Computed values

## monoclinic yttrium niobate (YNbO4) (P21), (100) surface plane, 10.2 Å thick film
GGA-PBE results
EA: 4.17 eV

## trigonal gallium aluminum nitride (Ga5AlN6) (P31m), (10-10) surface plane, 14.4 Å thick film
r²SCAN results
EA: 3.79 eV

## GeSi3 (P2/m), (001) surface, 13.5 Å film, hydrogen-capped
GGA-PBE results
EA: 3.75 eV

## hexagonal boron nitride (BN) (P-6m2), ultrathin sheet, layer number N = 1
optB88-vdW results
EA: 1.78 eV
lab value: BN (cubic, F-43m): electron affinity = -0.3 eV

## Li4SSe (R-3m), (11-20) surface, 4.2 Å film
GGA-PBE results
EA: 1.93 eV

## orthorhombic disilicon dinitride oxide (Si2N2O) (Cmc21), (110) surface plane, 18.9 Å thick film
GGA-PBE results
EA: 3.02 eV

## monoclinic tin platinum selenide (SnPtSe4) (P2/m), ultrathin sheet, number of layers: 2
optB88-vdW results
EA: 5.05 eV

## ScGeBiTe4, ultrathin sheet
LAK results
remark: doubtful
EA: 4.92 eV

## pyrite-type platinum diantimonide, (001) surface plane, 6.5 Å thick film
GGA-PBE results
EA: 4.45 eV

## tetragonal magnesium cadmium oxide (Mg2CdO3) (I4/mmm), (110) surface plane, 8.9 Å thick film
GGA-PBE results
EA: 3.10 eV

## tungstenite (tungsten disulphide) (P63/mmc), ultrathin sheet, number of layers: 3
rev-vdW-DF2 results
EA: 4.24 eV
lab value: WS2 (R3m): electron affinity = 3.62 eV (film, 1 layer, inverse photoemission with UPS)

## cadmium silicon arsenide (CdSiAs2), film with its surfaces parallel to the (11-20) planes, roughly 8 angstroms thick, using the ordered phase's crystallographic axes
GGA-PBE results
EA: 4.52 eV

## orthorhombic zirconium titanate (ZrTiO4) (Pmc21), (110) surface plane, 7.2 Å thick film
GGA-PBE results
EA: 4.04 eV

## α-GeTe (R3m), (11-20) surface, 8.3 Å film
GGA-PBE results
EA: 3.83 eV
lab value: GeTe (R3m): electron affinity = 4.2 eV (2e+20 carriers per cm³, from Al-Al2O3-GeTe junction, tunnelling)

## monoclinic aluminum indium gallium antimonide (Al2InGa3Sb6) (Cm), (010) surface plane, 6.6 Å thick film
LDA results
EA: 4.86 eV

## wurtzite zinc(II) selenide, (10-10) surface plane, 10.4 Å thick film
HSE06@PBE results
EA: 3.58 eV
lab value: ZnSe (cubic, F-43m): electron affinity = 4.09 eV